monoclinic Pb₅GeS₄Se₂ [C2/m]
functional: SevenNet-l3i5 (machine-learned potential)
volume: 26.9 Å³ per atom

rhombohedral Sn₂Cu₃Co₃ [R3̄m]
functional: DFT-PBE
volume: 13.8 Å³ per atom

tetragonal AlZr₂ [I4/mcm]
functional: EAM (force field)
remark: doubtful: it relaxed to a cell whose proportions differ from the given one's by over 8%
volume: 21.4 Å³ per atom

InP, under biaxial strain of -2% in the (001) plane
functional: DFT-PBE
volume: 26.0 Å³ per atom
lab value: unstrained InP (F-43m): volume 25.27 Å³/atom (diffraction)

Ga2Al2AsSb3 [Pm]
functional: DFT-PBEsol
volume: 27.4 Å³ per atom

hexagonal SnTi₂ [P6₃/mmc], at p = 5 GPa
functional: DFT-PBEsol
volume: 17.0 Å³ per atom
lab value: SnTi2 (P63/mmc) at ambient pressure: volume 17.81 Å³/atom (diffraction)

cubic AlNi₂Mn [Fm3̄m], +1.5% axial strain in the [001] direction
functional: SevenNet-0 (machine-learned potential)
volume: 12.1 Å³ per atom

monoclinic Pd₂NbZrSi₄ [Pm]
functional: DFT-PBEsol
volume: 15.5 Å³ per atom

Ag2InSn [Cmmm], +2% biaxial strain in the (010) plane
functional: DFT (r2SCAN)
volume: 21.6 Å³ per atom

Ruddlesden-Popper SnSr₂O₄ [I4/mmm]
functional: DFT (r2SCAN)
volume: 14.9 Å³ per atom

monoclinic ZrSrO₃ [Cm]
functional: DFT-PBE
volume: 15.4 Å³ per atom
lab value: ZrSrO3 (Pnma): volume 13.79 Å³/atom (diffraction)

tetragonal ZnMgO₂ [P4̄m2]
functional: DFT-PBEsol
volume: 11.8 Å³ per atom

trigonal TiTa₂C₃ [P3̄m1]
functional: CHGNet 0.3.0 (machine-learned potential)
volume: 10.9 Å³ per atom

CdMgBr2I2 [Pmm2]
functional: PBE+D3(BJ)
volume: 35.8 Å³ per atom

AlB3N4 [Imm2], at 1.5 GPa
functional: PBE+D3(BJ)
volume: 9.5 Å³ per atom

In3Al4P4As3 [R3m]
functional: GFN1-xTB (tight binding)
volume: 23.3 Å³ per atom

cubic AlAgZn₂ [F4̄3m]
functional: rev-vdW-DF2
volume: 16.3 Å³ per atom

orthorhombic TiPbO₂S [Amm2]
functional: SevenNet-l3i5 (machine-learned potential)
volume: 16.2 Å³ per atom

Y3TlZnP4 [P-43m], +0.8% biaxial strain in the (001) plane
functional: PET-OMAD-S (machine-learned potential)
volume: 29.2 Å³ per atom

rhombohedral TiZrN₂ [R3̄m], under biaxial strain of -0.8% in the (0001) plane
functional: PET-MAD-S 1.6 (machine-learned potential)
volume: 10.7 Å³ per atom

Pb2BiNbO6 [P4/mmm]
functional: DFT-PBEsol
volume: 15.0 Å³ per atom

La2ScAlO6 [R-3], -1% biaxial strain in the (0001) plane
functional: DFT-PBEsol
volume: 11.8 Å³ per atom

SiZrO4 [P-4m2], at 3 GPa
functional: DFT-PBEsol
volume: 9.8 Å³ per atom
lab value: SiZrO4 (I41/amd) at ambient pressure: volume 10.90 Å³/atom (diffraction)

orthorhombic RuWN₂ [Pmm2]
functional: PET-OMat-S (machine-learned potential)
volume: 11.1 Å³ per atom